{"formula": "4H-Ge", "sg": "P63/mmc", "case": "(0001) surface, 6.6 Å film, hydrogen-capped", "xc": "HSE06", "electron affinity [eV]": 3.53}
{"formula": "ordered RbBr0.5I0.5(110) slab", "sg": "P4/mmm", "case": "thickness t = 7.1 Å", "xc": "PBE+D4", "electron affinity [eV]": 1.61}
{"formula": "YAlO3(11-20) slab", "sg": "R-3c", "case": "thickness t = 10.5 Å", "xc": "HSE06@PBE", "electron affinity [eV]": 2.04}
{"formula": "Janus PtSSe", "sg": "P3m1", "case": "freestanding sheet, number of layers: 1", "xc": "PBE", "remark": "doubtful", "electron affinity [eV]": 4.81}
{"formula": "cubic InP(110) slab", "sg": "F-43m", "case": "thickness t = 4.2 Å", "xc": "HSE06@PBE", "electron affinity [eV]": 3.40, "experiment": "electron affinity 4.38 eV (single crystal, (110) face, photoelectric threshold minus gap)"}
{"formula": "HfO2", "sg": "P42/nmc", "case": "(100) surface, 7.1 Å film", "xc": "revPBE", "electron affinity [eV]": 1.96, "experiment": "HfO2 (phase not stated): electron affinity 2.7 eV"}
{"formula": "Li4C2PN3", "sg": "Amm2", "case": "(110) surface, 6.0 Å film", "xc": "HSE06@PBE", "electron affinity [eV]": 1.55}
{"formula": "NaYbS2", "sg": "R-3m", "case": "(11-20) surface, 5.8 Å film", "xc": "r²SCAN", "remark": "4f levels left out", "electron affinity [eV]": 2.61}
{"formula": "ZrO2", "case": "(010) film, about 8 Å thick, with W for the outermost Zr", "xc": "HSE06@PBE", "electron affinity [eV]": 3.37}
{"formula": "wurtzite CdTe(10-10) slab", "case": "thickness t = 4.0 Å", "xc": "HSE03", "electron affinity [eV]": 3.27, "experiment": "CdTe (F-43m): electron affinity 4.28 eV (p-type)"}
{"formula": "stishovite (SiO2)", "sg": "P42/mnm", "case": "(001) surface, 4.0 Å film", "xc": "PBEsol", "electron affinity [eV]": 5.36, "experiment": "SiO2 (amorphous): electron affinity 0.9 eV (300 K, approximate)"}
{"formula": "CuPt-ordered Ga0.5Al0.5As(11-20) slab", "sg": "R3m", "case": "thickness t = 4.1 Å", "xc": "r²SCAN", "electron affinity [eV]": 3.65}
{"formula": "Si2GeSn", "sg": "P3m1", "case": "(11-20) surface, 8.1 Å film, hydrogen-capped", "xc": "PBE", "electron affinity [eV]": 3.27}
{"formula": "ZrSiO4(110) slab", "sg": "I4_1/amd", "case": "thickness t = 4.6 Å", "xc": "PBE", "electron affinity [eV]": 3.74}
{"formula": "ZrSSe", "sg": "P3m1", "case": "freestanding sheet, 5 monolayers", "xc": "rev-vdW-DF2", "remark": "doubtful", "electron affinity [eV]": 5.44}
{"formula": "Li2AgCl3(010) slab", "sg": "Immm", "case": "thickness t = 13.1 Å", "xc": "r²SCAN", "electron affinity [eV]": 2.33}
{"formula": "cubic RbBH4(001) slab", "sg": "F-43m", "case": "thickness t = 10.4 Å", "xc": "r²SCAN", "electron affinity [eV]": 0.49}
{"formula": "rock-salt CaSe(001) slab", "case": "thickness t = 14.7 Å", "xc": "PBEsol", "electron affinity [eV]": 2.77, "experiment": "CaSe (Fm-3m): electron affinity 2.32 eV (temperature dependence of conductivity and thermionic emission)"}
{"formula": "LaTiTaO6(11-20) slab", "sg": "P312", "case": "thickness t = 10.5 Å", "xc": "PBE", "electron affinity [eV]": 3.84}
{"formula": "SnS", "sg": "Pnma", "case": "(010) surface, 4.0 Å film", "xc": "PBEsol", "electron affinity [eV]": 3.97, "experiment": "SnS (Pnma): electron affinity 3.65 eV (single crystal, 300 K, XPS and IPES)"}
{"formula": "ordered Hf0.5Zr0.5O2(010) slab", "sg": "Pmmn", "case": "thickness t = 7.1 Å", "xc": "revPBE", "electron affinity [eV]": 2.08}
{"formula": "AgInTe2(11-20) slab", "sg": "R3m", "case": "thickness t = 9.3 Å", "xc": "PBE", "electron affinity [eV]": 4.44}
{"formula": "SiGe5P6", "case": "freestanding sheet", "xc": "PBEsol", "remark": "doubtful: the result may have an error that comes from the set-up or the analysis", "electron affinity [eV]": 4.15}
{"formula": "ordered Mg0.5Cd0.5Se(11-20) slab", "sg": "R3m", "case": "thickness t = 8.5 Å", "xc": "HSE06", "electron affinity [eV]": 3.68}
{"formula": "In3PAsSb(010) slab", "sg": "Cm", "case": "thickness t = 8.7 Å", "xc": "PBEsol", "electron affinity [eV]": 3.93}
{"formula": "ordered Sc0.5Al0.5N(010) slab", "sg": "Cm", "case": "thickness t = 5.1 Å", "xc": "PBEsol", "electron affinity [eV]": 2.45}
{"formula": "4H-SnS2", "sg": "P63mc", "case": "sheet, 3 layers", "xc": "r²SCAN+rVV10", "electron affinity [eV]": 5.36, "experiment": "SnS2 (P-3m1): electron affinity 4.2 eV"}
{"formula": "GeSb2Se2Te2", "case": "neutral selenium monovacancy (V_Se) (next to 3 Sb) in a sheet, cell size N_atoms = 28", "xc": "HSE06", "remark": "doubtful", "electron affinity [eV]": 5.68}
{"formula": "Ga2AlP2As", "sg": "I-4m2", "case": "(100) surface, 5.9 Å film", "xc": "r²SCAN", "electron affinity [eV]": 5.02}
{"formula": "ScInAlN3(11-20) slab", "sg": "P3m1", "case": "thickness t = 9.4 Å", "xc": "PBEsol", "electron affinity [eV]": 3.84}
{"formula": "alpha-Ga2O3", "sg": "R-3c", "case": "(0001) surface, 9.0 Å film", "xc": "PBE+D3", "electron affinity [eV]": 3.94, "experiment": "Ga2O3 (C2/m): electron affinity 4 eV (approximate)"}
{"formula": "cotunnite-type CaH2(100) slab", "case": "thickness t = 5.9 Å", "xc": "PBE", "electron affinity [eV]": 2.25}